Simulation summary

## Nb3CO2 (P-3m1)
DFT (PBEsol) results
ΔHf: -1.29 eV/atom

## ordered CdSe0.5Te0.5 (P3m1)
DFT (PBEsol) results
lowest Γ-point phonon frequency excluding acoustic modes (imaginary reported as negative): 24.12 cm⁻¹

## S (sulfur) (P3121)
DFT (PBEsol) results
ρ_calc: 2.150 g/cm^3
⟨dNN⟩: 2.074 Å
unit cell dimension a: 4.416 Å
unit-cell edge length c: 4.397 Å
average S-site bond length (2 nearest neighbors): 2.074 Å
measured: S (rhombic α, Fddd): density 2.07 g/cm³ (293 K)

## cubic perovskite calcium titanate
DFT (r2SCAN) results
electron band mass: 0.58 m_0

## Li3ScGa2S6, 2D sheet, on the lattice of Li3AlGa2S6
DFT (PBE) results
electron affinity χ: 4.33 eV

## antifluorite magnesium plumbide
PET-OMat-S (machine-learned potential) results
longitudinal sound velocity vl (polycrystalline): 3.391 km s⁻¹
vt (polycrystal): 1.998 km s⁻¹
elastic Debye temperature θD: 218.4 K
measured: Debye temperature 244 K (300 K)

## AgCoSnO4 (Imma)
PBE+U results
average volume per atom: 12.2 Å3/atom

## PbVO2Se (P4/mmm)
PET-OMat-S (machine-learned potential) results
remark: without LO-TO splitting
maximum zone-center phonon frequency (no LO-TO splitting): 376 cm⁻¹

## WNbS4 (P-6m2), on the lattice of WReS4
DFT (PBEsol) results
electronic density of states near the Fermi level (within about 0.2 eV): 0.413 states/eV per atom

## TaCoTi (P3m1), on the lattice of TaCoMo
DFT (PBE) results
electronic density of states near the Fermi level (within about 0.2 eV): 1.479 states/eV per atom
mean Fermi velocity ⟨vF⟩: 2.213 10⁵ m/s
degree of spin polarisation around EF: 24.23 %
maximum spin magnetic moment on a single atom: 0.722 Bohr magnetons

## SrZn2Ge2 (I4/mmm), at 1 GPa
r2SCAN+D3(BJ) results
electronic density of states near the Fermi level (within about 0.2 eV): 0.174 states/eV per atom

## ScInSe2Te (R3m)
r2SCAN+rVV10 results
remark: without LO-TO splitting
maximum zone-center phonon frequency (no LO-TO splitting): 265 cm⁻¹

## TiN (titanium nitride) (Fm-3m), on the lattice of ZrN
DFT (PBE) results
electronic density of states near the Fermi level (within about 0.2 eV): 0.609 states/eV per atom
mean Fermi velocity ⟨vF⟩: 5.298 10⁵ m/s

## CaSnO3 (R3m)
PBE0@PBE results
calculated electronic band gap: 4.29 eV
measured: CaSnO3 (Pnma): band gap 4.4 eV (powder, diffuse reflectance)

## HfSn3S8 (C2/m), +1.5% biaxial strain in the (100) plane
MACE-MPA-0+D3(BJ) (machine-learned potential) results
strain energy: 5.106 meV per atom
average in-plane normal stress (+ tensile, − compressive): 2.398 GPa

## HfSiC2 (P63mc)
PBE0 results
calculated electronic band gap: 2.52 eV

## NbSi3C4 (P3m1)
GFN1-xTB (tight binding) results
bulk modulus K: 171 GPa

## Ba3S2Se (P-6m2)
GLLB-SC results
electron band mass: 0.60 m_0

## CsInS2 (I-42d)
DFT (PBEsol) results
electron band mass: 0.35 m_0

## HfTaC2 (R-3m)
PET-OMAD-S (machine-learned potential) results
average volume per atom: 11.5 Å3/atom

## CuAu-type In0.5Ga0.5As, +0.75% biaxial strain in the (001) plane
vdW-DF-C09 results
calculated electronic band gap: 0.00 eV
measured: unstrained In0.5Ga0.5As (alloy, F-43m): band gap 0.81 eV

## Co4FePt3 (I4/mmm), +3% biaxial strain in the (001) plane
DFT (PBEsol) results
remark: doubtful
strain energy: 19.35 meV per atom

## HfPtS4 (P2/m), -0.8% biaxial strain in the (001) plane
optB88-vdW results
average volume per atom: 20.3 Å3/atom

## InTe, sheet, on the lattice of InSe
CHGNet 0.3.0 (machine-learned potential) results
remark: without LO-TO splitting
maximum zone-center phonon frequency (no LO-TO splitting): 148 cm⁻¹

## SnZrNb2S8 (P3m1)
r2SCAN+D3(BJ)-ATM results
average volume per atom: 21.3 Å3/atom

## La4TeS3O4 (Cm), -1% biaxial strain in the (100) plane
DFT (PBE) results
maximum first-shell S–neighbour separation r_max: 2.430 Å
lattice strain perpendicular to the (100) planes: 0.820 %

## CoCu2 (I4/mmm), -1% biaxial strain in the (110) plane
vdW-DF-cx results
average volume per atom: 11.1 Å3/atom

## Hf2VSe6, 2D sheet, +1.2% biaxial strain in its plane
DFT (PBEsol) results
remark: doubtful
electronic density of states near the Fermi level (within about 0.2 eV): 0.627 states/eV per atom
maximum spin magnetic moment on a single atom: 0.002 Bohr magnetons
strain energy: 13.91 meV per atom
degree of spin polarisation around EF: 84.43 %

## TaMo3As4 (P-6m2), -1% uniaxial strain along [0001]
DFT (PBE) results
electronic density of states near the Fermi level (within about 0.2 eV): 0.424 states/eV per atom
strain energy: 1.410 meV per atom
tension-positive uniaxial stress: -2.626 GPa

## MnC2N2S2, 2D sheet, on the lattice of CoC2N2S2
DFT-LDA results
electronic density of states near the Fermi level (within about 0.2 eV): 0.260 states/eV per atom
degree of spin polarisation around EF: -99.71 %
maximum spin magnetic moment on a single atom: 1.008 Bohr magnetons

## TaMoS4 (Cm), +1.5% biaxial strain in the (100) plane, other dimensions held
PBE+D3(BJ) results
electronic density of states near the Fermi level (within about 0.2 eV): 0.433 states/eV per atom
strain energy: 6.258 meV per atom
average in-plane normal stress (+ tensile, − compressive): 3.808 GPa

## FePSe3 (R-3)
r2SCAN+rVV10 results
average volume per atom: 20.0 Å3/atom
measured: FePSe3 (R3): volume 22.43 Å³/atom (diffraction)